1. Pb6HgZnTe8 [P2/m]: PBEsol (remark: doubtful: it includes the strain energy of another functional's geometry) E_form -0.25 eV/atom
2. Mg2Cu4S3Se3 [P3m1]: PBEsol E_form -0.45 eV/atom
3. WMnB8 [P2/m]: SevenNet-l3i5 (machine-learned potential) E_form -0.19 eV/atom
4. AuPd3In4 [P3m1]: PBE (remark: doubtful: it includes the strain energy of another functional's geometry) E_form -0.13 eV/atom
5. Ba6GeN2Te [P-6m2]: PBE E_form -0.75 eV/atom
6. Cs6CoZnCl10 [I-42m]: PBEsol E_form -1.70 eV/atom
7. Bi2Ga2AlN5 [I-4m2]: PET-OMAD-S (machine-learned potential) E_form -0.04 eV/atom
8. Sn2Ge5Si5 [P3m1]: LDA (remark: doubtful: it includes the strain energy of another functional's geometry) E_form 0.08 eV/atom
9. TaAl5C4Si2 [P-3m1]: PET-OMat-S (machine-learned potential) E_form 0.04 eV/atom
10. Zr2WMoS8 [P3m1]: PBE+D3(BJ) E_form -1.13 eV/atom
11. Hf3GeSi2N8 [Pm]: PET-MAD-S 1.6 (machine-learned potential) E_form -1.19 eV/atom
12. Mo3ReS8 [Imm2]: r2SCAN (remark: doubtful: it includes the strain energy of another functional's geometry) E_form -0.81 eV/atom
13. Pb2HfRuO6 [Fm-3m]: PBE (remark: doubtful: it includes the strain energy of another functional's geometry) E_form -1.76 eV/atom
14. B19 TiPt: PBEsol E_form -0.95 eV/atom
15. Hf2Zr3Ti2N7 [C2/m]: SevenNet-0 (machine-learned potential) E_form -1.74 eV/atom
16. HfTa2C2Si [P3m1]: rev-vdW-DF2 (remark: doubtful: it includes the strain energy of another functional's geometry) E_form -0.68 eV/atom
17. InLiO [P4/mmm]: r2SCAN E_form -1.28 eV/atom
18. cubic perovskite sodium tantalum oxide: MACE-MPA-0 (machine-learned potential) E_form -2.80 eV/atom [expt.: NaTaO3 (orthorhombic perovskite, Pnma): formation enthalpy -1378 kJ/mol (powder, 298 K, oxide melt solution calorimetry with thermochemical cycle)]
19. In2SeS [P3m1], P3m1 order with 33% unlike pairs: MACE-MPA-0+D3(BJ) (machine-learned potential) E_form -0.55 eV/atom
20. Pt2RhCu9 [P4/mmm]: PBEsol E_form -0.06 eV/atom
21. NaMn2O3 [R-3m]: PBE+U E_form -1.83 eV/atom
22. ScGa3O6 [Cm]: PBEsol E_form -2.29 eV/atom
23. Pb2CdS2Se [P3m1]: PBEsol E_form -0.53 eV/atom
24. Hg3GaN [Pm-3m]: SevenNet-0 (machine-learned potential) E_form 0.81 eV/atom